{"formula": "InCu2O4", "sg": "I4_1/a, no. 88", "case": "neutral point defect In_{Cu}, 28-atom cell, chemical potentials of the pure elements", "xc": "DFT-PBEsol", "remark": "doubtful", "E_f [eV]": -0.87}
{"formula": "Pt2Co5", "sg": "C2/m, no. 12", "xc": "DFT (r2SCAN)", "remark": "doubtful: it includes the strain energy of another functional's geometry", "E_form [eV per atom]": -0.08}
{"formula": "zircon (ZrSiO4)", "case": "point defect C_{Si}, with 25% carbon", "xc": "DFT (LDA)", "calculated widest DOS gap near the Fermi level E_F [eV]": 4.131, "calculated HOMO-LUMO gap [eV]": 4.131, "measured": "undoped ZrSiO4 (I41/amd): band gap = 7.1 eV (estimate from synchrotron-excited luminescence spectra)"}
{"formula": "VNbC", "sg": "Pnma, no. 62", "case": "(100)-oriented surface, 15.7 Å thick film", "xc": "DFT-PBEsol", "surface energy per unit area [J m⁻²]": 3.44}
{"formula": "Rb2CuBr3", "sg": "Pnma", "case": "neutral Cu interstitial, 48-atom cell, from the pure elements", "xc": "DFT (r2SCAN)", "E_f [eV]": 3.20}
{"formula": "ordered Hf0.5Ti0.25Zr0.25O2", "sg": "I-4, no. 82", "case": "neutral point defect Vac_{Ti}, calculated in a cell of 48 atoms", "xc": "DFT (r2SCAN)", "average outward relaxation of the first-neighbor shell around the defect [Å]": 0.163, "maximum displacement of a host atom from its unrelaxed position [Å]": 0.166}
{"formula": "Rb4CdP2", "sg": "R-3m", "xc": "PET-OMat-S (machine-learned potential)", "shear modulus (VRH average) [GPa]": 5.99, "Young's modulus (Voigt–Reuss–Hill average) [GPa]": 15.67, "C11 [GPa]": 23.45, "C12 [GPa]": 8.49, "C13 [GPa]": 7.10, "C33 [GPa]": 31.48}
{"formula": "Mg4ZrNb3N8", "sg": "R-3m", "case": "neutral N interstitial, 32-atom cell, from the pure elements", "xc": "optB88-vdW", "remark": "doubtful: it includes the strain energy of another functional's geometry", "E_f [eV]": 3.23}
{"formula": "Rh4FeSi2", "sg": "R-3m, no. 166", "case": "(10-11)-oriented surface, 10.4 Å thick film", "xc": "DFT (r2SCAN)", "net magnetization [Bohr magnetons per atom]": 0.66}
{"formula": "MgPdGa", "sg": "P-62m", "case": "(10-10) surface, 8.5 Å film", "xc": "HSEsol", "remark": "doubtful: it includes the strain energy of another functional's geometry", "surface energy per unit area [J m⁻²]": 1.21}
{"formula": "ordered Sn0.1875Ge0.4375Si0.375", "sg": "Cm, no. 8", "case": "neutral point defect Si_{Ge} (site 1 of 7), 48-atom cell, chemical potentials of the pure elements", "xc": "DFT-PBEsol", "E_f [eV]": 0.07}
{"formula": "Ni4Ru", "sg": "Immm, no. 71", "case": "(010)-oriented surface, 3.5 Å thick film", "xc": "PET-OMat-S (machine-learned potential)", "surface energy per unit area [J m⁻²]": 2.40}
{"formula": "L12 Rh3Ta", "sg": "Pm-3m, no. 221", "xc": "r2SCAN-L", "density of states within about 0.4 eV of the Fermi energy [states/eV per atom]": 0.625}
{"formula": "Y2Pt8P", "sg": "Cm", "case": "neutral O interstitial, 33-atom cell, from the pure elements", "xc": "DFT-PBEsol", "E_f [eV]": -1.45}
{"formula": "SnZrS2Te2", "sg": "Pm, no. 6", "case": "two-dimensional (2D) nanosheet, 2 layers thick", "xc": "rVV10", "density of states within about 0.2 eV of the Fermi energy [states/eV per atom]": 0.292}
{"formula": "SnSi3C", "sg": "Imm2, no. 44", "case": "point defect N_{C} (next to 4 Sn), site fraction 1/10", "xc": "DFT-PBEsol", "density of states within about 0.4 eV of the Fermi energy [states/eV per atom]": 0.177}